Compound	Symmetry	Functional	Result	expt.
Ag₂GeS₃	Cc	HSE06	calculated min. direct gap 2.17 eV; calculated band gap in the presence of spin-orbit coupling 2.04 eV	Ag2GeS3 (Cmc21): smallest direct gap = 2.13 eV (powder, UV-vis diffuse reflectance), optical gap = 2.04 eV (extrapolated as for an indirect gap, at an unstated temperature, by diffuse reflectance, on a polycrystalline sample)
CuZn₃Zr₄N₈	Cm	r²SCAN	volume 12.3 Å³ per atom	-